Calculated properties

PBEsol predicts that orthorhombic Nb3Mo3AgAl [Pmm2, No. 25] (+1.2% strain applied along the [010] axis) has a calculated band gap of 0.00 eV.
HSE06+D3(BJ)-ATM gives monoclinic CuGaSSe [Cc, No. 9] (+1.5% biaxial strain in (001), no Poisson relaxation) a calculated band gap of 1.40 eV. Experimentally, unstrained CuGaSSe (I-42d) has a band gap of 2.08 eV (experimental value quoted from Samanta).
WC gives hexagonal ordered W0.5Mo0.5Co3 [P-6m2, No. 187] ((11-20)-plane biaxial strain: -0.8%) a calculated band gap of 0.00 eV.
PBEsol+SOC predicts that RuO2 [Pa-3] (at 6 GPa) has a calculated band gap of 0.00 eV. Experiment gives RuO2 (phase not stated) at ambient pressure a band gap of 0 eV (metallic, no gap).
PBEsol predicts that trigonal ordered Mg0.5Zn0.5S0.25Se0.75 [P3m1, No. 156] (+1% biaxial strain in (0001), no Poisson relaxation) has a calculated band gap of 1.72 eV.
r²SCAN predicts that tetragonal Sr2ZrRuO6 [I4/m, No. 87] ((001)-plane biaxial strain: -3%) has a calculated band gap of 0.00 eV.
HSE06 gives hexagonal ReSSe [P63mc, No. 186] a calculated band gap of 0.00 eV. Measurements on ReSSe (alloy, P-1) find an optical gap of 1.39 eV (exciton peak in optical absorption).
PBE predicts that hexagonal LiZnB2 [P-6m2, No. 187] (P = 4 GPa) has a calculated band gap of 0.00 eV.
HSE06@PBE gives Pb2ZrSnO6 [Pmm2] (-0.5% biaxial strain in the (001) plane) a calculated band gap of 3.49 eV.
PBE predicts that Sc3In2N5 [I4/mmm] has a calculated band gap of 0.28 eV.
GW (G0W0@PBE) predicts that ScYO3 [P3m1] has a calculated band gap of 5.66 eV. Experimentally, ScYO3 (amorphous) has a band gap of 6.0 eV (film).
HSE06@PBE predicts that Zn2SiGeP4 [Pc] (+1.2% biaxial strain in the (010) plane) has a calculated band gap of 1.75 eV.
r²SCAN gives tetragonal NbW3 [P4/mmm, No. 123] a calculated band gap of 0.00 eV.
PBE predicts that Ta2Si3C5 [I-4m2] (+0.8% biaxial strain in the (001) plane) has a calculated band gap of 0.00 eV.
HSE06@PBE predicts that Zn2SnGeO6 [R3] (+0.8% biaxial strain in the (0001) plane) has a calculated band gap of 3.13 eV.
WC predicts that rhombohedral lithium bismuthate [R-3c, No. 167] (in the unit cell of LiNbO3) has a calculated band gap of 1.09 eV. Experiment gives unstrained LiBiO3 (Pccn) an optical gap of 1.7 eV (diffuse reflectance).